Simulation summary

ordered CsPbCl1.5Br1.5 (space group Cm, monoclinic), -0.8% equibiaxial strain in (100) by PET-OMAD-S+D3(BJ) (machine-learned potential) → volume 37 Å³ per atom
CdSn3O4 (space group Pmm2, orthorhombic), external pressure of 1.5 GPa by PBE+D3(BJ) → volume 17 Å³ per atom
PtCoNi2Ge2Si2 (space group Pm, monoclinic), -0.5% equibiaxial strain in (010) by PBEsol → volume 13 Å³ per atom
MgTe2 (space group P6_3/mmc, hexagonal) by LDA → volume 32 Å³ per atom [observed: MgTe2 (Pa-3): volume 28.89 Å³/atom (diffraction)]
Sc4AlInN6 (space group C2/m) by PBEsol → volume 11 Å³ per atom
Nb4AlC3 MAX phase, external pressure of 8 GPa by PBEsol → volume 12 Å³ per atom
Ir2Ni6GeSi7 (space group Pm) by PBEsol → volume 13 Å³ per atom
SrTiO3 (space group P4mm, tetragonal) by PET-OMat-S (machine-learned potential) → volume 12 Å³ per atom [observed: SrTiO3 (Pm-3m): volume 11.91 Å³/atom (diffraction)]
Ba2TiTaO6 (space group P4/mmm, tetragonal), -2.4% equibiaxial strain in (100) by MACE-MPA-0 (machine-learned potential) → volume 13 Å³ per atom
Ti4C3N (space group R-3m, rhombohedral), +2.4% equibiaxial strain in (0001) by PBEsol → volume 10 Å³ per atom
wurtzite AlAs (space group P6_3mc, hexagonal) by MS2 → volume 23 Å³ per atom [observed: AlAs (F-43m): volume 22.67 Å³/atom (diffraction)]
SrPd2As2 (space group I4/mmm) by r2SCAN → volume 20 Å³ per atom
face-centered cubic Pd by PBEsol → volume 15 Å³ per atom [observed: volume 14.71 Å³/atom (diffraction)]
HfSiO4 (space group Cmmm, orthorhombic) by r2SCAN → volume 10 Å³ per atom [observed: HfSiO4 (I41/amd): volume 10.73 Å³/atom (diffraction)]
ordered Ga0.5Al0.5P (space group Pmc2_1, orthorhombic), +1.2% strain applied along the [001] axis by SevenNet-l3i5 (machine-learned potential) → volume 21 Å³ per atom
Cu12AlZnBi2 (space group P-6m2), -0.8% uniaxial strain along [11-20] by PBEsol → volume 14 Å³ per atom